Formula  Space group  System  Theory  Remark  Result  observed
tetragonal K2Ca2BiAs  P4mm  (001) plane strained biaxially by +1.5%  DFT-r2SCAN  -  theoretical smallest direct gap 1.547 eV  -
Ti2Se3Te  P-6m2  -  rMS-RPBEl  -  density of states within about 0.4 eV of the Fermi level 0.555 states/eV per atom  -
monoclinic ordered Mg0.25Cd0.25Hg0.25Zn0.25S  Pm  -  BEEF-vdW  -  formation energy -0.78 eV/atom  -
rhombohedral SrCaRhGa  R3m  -  r2SCAN+rVV10  -  volume 30.1 Å³/atom  -
Mo3AsP2  P-6m2  on the lattice of Ta3AsP2  DFT-HSE06  -  density of states within about 0.2 eV of the Fermi level 0.357 states/eV per atom  -
rhombohedral Sc3Bi2AgSe8  R3m  -  MACE-MPA-0 (machine-learned potential)  -  lowest optical phonon at the zone centre (negative if imaginary) 40.07 cm⁻¹  -
trigonal GaAl2As3  P3m1  (10-10) plane strained biaxially by -1%  DFT-HSE06  -  theoretical smallest direct gap 2.042 eV  -
tetragonal MnGa2O4  I-4  -  DFT-PBEsol  doubtful: the gap is so narrow that the bands may be inverted  mean electron effective mass 0.24 m_e  -
cubic RbPN2  Fd-3m  -  HSE06+BSE  -  refractive index at 589 nm with excitons 2.119  -
tetragonal ordered Rb0.5K0.5LiSe  P4mm  -  DFT-HSE06  -  theoretical smallest direct gap 3.440 eV  -
monoclinic CaY3Pt4Zn2  C2  -  GAM  -  density of states within about 0.2 eV of the Fermi level 0.571 states/eV per atom  -
Lu2Si2Se7  C2/m  -  N12  doubtful  mean electronic relative permittivity 8.116; long-wavelength refractive index (mean over directions) 2.849  -
monoclinic SnGe2Si6C  Cm  -  TPSS  doubtful: it includes the strain energy of another functional's geometry  energy of mixing from Ge3Si6C and Sn3Si6C in the Cm structure -31.47 meV/atom  -
orthorhombic ordered In0.5Ga0.5Se  Pmn21  -  DFT-PBEsol  -  density 6.015 g/cm³; mean distance to the nearest neighbour 2.556 Å; lattice constant a 3.978 Å; lattice constant b 10.60 Å; lattice constant c 4.485 Å; mean distance from the Se site to its 3 nearest neighbours 2.593 Å  -
PtS  P42/mmc  -0.8% biaxial strain in the (110) plane  SCAN+rVV10  -  volume 18.0 Å³/atom  unstrained PtS (P42/mmc): volume 18.36 Å³/atom (diffraction)
tetragonal ordered CaIn0.5Ga0.5As  P4mm  pressure: 3 GPa  HISS  without LO-TO splitting  highest zone-center phonon frequency 285 cm-1  -